Mg$_{4}$Zn$_{3}$O$_{7}$ in R3m by PBEsol → volume per atom 9.5 Å3/atom
CdGe$_{2}$I$_{6}$ in P$\bar{3}$m1, +1.5% shear deformation between [11$\bar{2}$0] and [1$\bar{1}$00] by LDA (remark: doubtful) → effective mass of electrons 0.54 m_e
Zn$_{2}$MnP$_{2}$O$_{9}$ in I4cm by PBE+U → formation energy from the elements -2.19 eV per atom
Sn$_{6}$SSe$_{3}$Te$_{2}$ in C2/m, (001)-plane biaxial strain: +2.4%, cell clamped out of plane by r²SCAN → strain energy 10.65 meV/atom, direction-averaged in-plane stress σ$_{ip}$ (positive for tension) 2.366 GPa
ScTi$_{3}$N$_{4}$ in Cmmm by PBEsol → unit-cell parameter a 6.033 Å, lattice constant b 8.522 Å, c 3.010 Å, calculated density 5.248 g/cm3, mean distance to the closest neighbouring atom 2.113 Å
Gd$_{2}$CuO$_{4}$ in I4/mmm by MACE-MPA-0 (machine-learned potential) → volume per atom 13.0 Å3/atom; vs observed: volume 12.75 Å³/atom (diffraction)
B$_{2}$PN in P$\bar{4}$m2 by PBE → bulk elastic modulus 221 GPa
ScAlO$_{3}$ in R3c, at 6 GPa by MACE-MPA-0 (machine-learned potential) → lowest Γ-point phonon frequency excluding acoustic modes (imaginary reported as negative) 234.4 cm⁻¹
Fe7Mn in P-6m2 by PBEsol → calculated electronic band gap 0.00 eV
cubic perovskite CsMgF$_{3}$ by WC → direction-averaged hole mass m$_{h}$ (harmonic mean) 1.256 m_e
Ge3Si5C5Sn3 in R3m by PET-OMat-S (machine-learned potential) → second-order elastic constant C$_{44}$ 60.74 GPa, Poisson's ratio from the Hill-averaged bulk and shear moduli 0.245, empirical Vickers hardness estimate 9.466 GPa, longitudinal wave velocity of the polycrystalline aggregate 6.198 km/s, polycrystalline shear wave velocity 3.601 km/s, Θ$_{D}$ (elastic) 466.1 K
Ag$_{2}$Ta$_{8}$O$_{21}$ in C2/m by SevenNet-l3i5 (machine-learned potential) → lowest Γ-point phonon frequency excluding acoustic modes (imaginary reported as negative) 37.75 cm⁻¹
CdZnSSe in Pmm2, -1% biaxial strain in the (010) plane by PBEsol → strain energy 1.648 meV/atom, direction-averaged in-plane stress σ$_{ip}$ (positive for tension) -1.040 GPa
Pb$_{2}$SbTaO$_{6}$ in P4/mmm by PW91 → calculated electronic band gap 0.00 eV
NaZnCO3F in P-6m2, at 6 GPa by vdW-DF-cx (remark: doubtful) → direction-averaged hole mass m$_{h}$ (harmonic mean) 2.496 m_e
InAlS$_{3}$ in Cm by optB88-vdW → effective mass of electrons 0.40 m_e